DFT results

## triclinic MnAgF6 in P-1
HSE06 results
remark: the magnetic order is undecided
largest atomic moment: 2.46 μB
magnetisation: 0.21 T
lead of parallel spins over the best other order: -3 meV per magnetic atom

## orthorhombic V2SrO5 in Pmmn
r2SCAN+DMFT at 600 K, paramagnetic results
paramagnet's largest lasting local moment along one axis by DMFT: 0.99 μB

## NaCl-type ThGe
r²SCAN results
density: 8.95 g/cm³
cohesive energy: 5.81 eV/atom
states at Fermi level: 0.234 per eV per atom
measured: density = 9.15 g/cm³ (NaCl type, pycnometry)

## LiSrPO4 in P61
SCAN results
formation energy: -2.96 eV per atom

## tetragonal NiTh2C2 in I4/mmm
r²SCAN results
formation energy: -0.46 eV per atom

## hexagonal Mg3BN3
diffusion Monte Carlo on cohesion (with LDA's fixed nodes, against r2SCAN+rVV10) results
correction by diffusion Monte Carlo to the cohesive energy: -0.14 eV per atom

## triclinic NbCuO3F in P-1
HSE06 results
calculated band gap: 3.72 eV

## monoclinic Pt5Te4 in P2_1/c
r2SCAN+rVV10 results
formation energy: -0.32 eV per atom

## monoclinic CoMn3P4 in Pm
r²SCAN results
formation energy: -0.54 eV per atom

## cubic BiCoTi in F-43m
the RPA on a second structure type (on r2SCAN's orbitals) results
relative energy of the PbFCl-type form by the RPA: 228 meV per atom
absolute RPA energy difference from the PbFCl-type form: 228 meV per atom

## tetragonal Cu4TlS3(102) in P4/mmm
r²SCAN results
work function: 4.90 eV

## orthorhombic Mg5Pr4Ge6(043) in Cmc2_1
r²SCAN results
surface energy: 1.07 J/m²

## orthorhombic AlFe2Nd in Pmma
r2SCAN+DMFT at 600 K with a fixed double counting, paramagnetic results
remark: 4f levels left out; 4f moments left out
paramagnet's gap by DMFT: 0.0 eV
largest instantaneous local moment along one axis by DMFT: 2.23 μB
paramagnet's largest lasting local moment along one axis by DMFT: 1.56 μB

## rhombohedral Ga2Hg3S6 in R3, element: S, hole: whole
r2SCAN, with a whole hole results
first inflection of the S K edge with a whole hole: 2470.9 eV
first peak of the S K edge with a whole hole: 2471.5 eV
cross-section at the first peak of the S K edge with a whole hole: 0.166 Mb
tallest peak of the S K edge with a whole hole: 2471.5 eV

## Zr2AuBe2 in P4/mbm
r²SCAN results
calculated band gap: 0.00 eV

## FeCu in P4/mmm
r²SCAN results
volume: 11.8 Å³ per atom

## monoclinic FeLi4SbO6 in C2
r2SCAN+U results
largest atomic moment: 4.00 μB
magnetisation: 0.00 T
lead of parallel spins over the best other order: -2 meV per magnetic atom

## monoclinic WO5P in C2/c
r2SCAN+U results
shear modulus: 60 GPa
Young's modulus: 144 GPa

## orthorhombic Al2NiY in Cmcm
r²SCAN results
formation energy: -0.68 eV per atom

## trigonal YK3Sb2O6 in P-3m1
r²SCAN results
formation energy: -2.18 eV per atom

## orthorhombic Li2SiS3 in Cmc2_1
the RPA on formation and cohesion (on r2SCAN's orbitals) results
cohesive energy by the RPA: 3.83 eV per atom
formation energy by the RPA: -1.24 eV per atom

## Fe3Co4Ge2 in P-3m1
r²SCAN results
magnetic moment: 1.61 μB per atom

## C15 Co2Ta in Fd-3m
r²SCAN results
largest atomic moment: 1.52 μB
magnetisation: 0.95 T
size of the spin polarisation at Fermi level: 28 %
lead of parallel spins over the best other order: 35 meV per magnetic atom

## ScCrF6 in Fm-3m
r²SCAN results
formation energy: -3.69 eV per atom

## orthorhombic PaCs2Se3 in Cmcm
r²SCAN results
calculated least direct gap: 0.72 eV

## R-phase FeBiO3
HSE06 results
calculated band gap: 3.45 eV

## orthorhombic Hf4O in Cmce
r²SCAN results
shear modulus: 84 GPa
Young's modulus: 212 GPa

## tetragonal NiRb2O2 in I4/mmm
r2SCAN+U results
volume: 22.6 Å³ per atom
measured: volume = 22.82 Å³/atom (diffraction)

## tetragonal Ga3Co2Mn(110) in P4/mmm
r²SCAN results
surface energy: 1.48 J/m²

## hexagonal BeRbAs in P6_3/mmc
r2SCAN+rVV10 results
density: 3.89 g/cm³
energy above competing phases: 61 meV/atom
cohesive energy: 3.09 eV/atom

## CsLiCl2 in P4/nmm
r²SCAN results
volume: 28.5 Å³ per atom

## zinc-blende MgTe
AFQMC on cohesion (with the RPA's size correction) results
cohesive energy by AFQMC: 3.06 eV per atom
share of the cohesive energy that comes from correlation: 32.2 %
measured: MgTe (phase not stated): cohesive energy = 132 kcal/mol (four-coordinate structure)